DFT results

crystal  symmetry  case  method  result  measured
Sb$_{2}$Se$_{3}$ (antimony selenide)  Pnma, No. 62  two-dimensional structure, thickness 1 layer  PBE+D3(BJ)  ionization energy 5.2 eV  Sb2Se3 (orthorhombic, Pbnm setting, Pnma): ionisation energy 5.13 eV ((100) face, XPS valence band edge and secondary electron cut-off)
HfTiTe3Se  -  sheet  LDA  E$_{vac}$ − E$_{F}$ 5.1 eV  -